When RbSbF6 in P1 is calculated with PBE, the calculated smallest direct gap is 5.46 eV.
Experiment gives InP (P63mc) a band gap of 1.42 eV (nanostructure, 300 K, photoluminescence). We ran G₀W₀@r²SCAN on wurtzite InP in P63mc and found that its smallest direct energy gap from single-shot GW with r²SCAN orbitals and eigenvalues is 1.46 eV and its minimum direct gap minus fundamental gap from G0W0 on top of r2SCAN is 0.00 eV.
We ran PBEsol+DMFT at 600 K, paramagnetic on Rb2MnCl5 in P4/mmm (double counting: following, kelvin: 600) and found that its largest long-lived local moment of the paramagnet along a single axis from dynamical mean-field theory is 4.1 Bohr magnetons and its largest instantaneous local magnetic moment along one axis from DMFT is 4.16 Bohr magnetons.
When Hg3(AsO4)Br in P2_13 is calculated with derived from G₀W₀@HSE06, the ΔEg (G₀W₀ − HSE06) is 0.69 eV.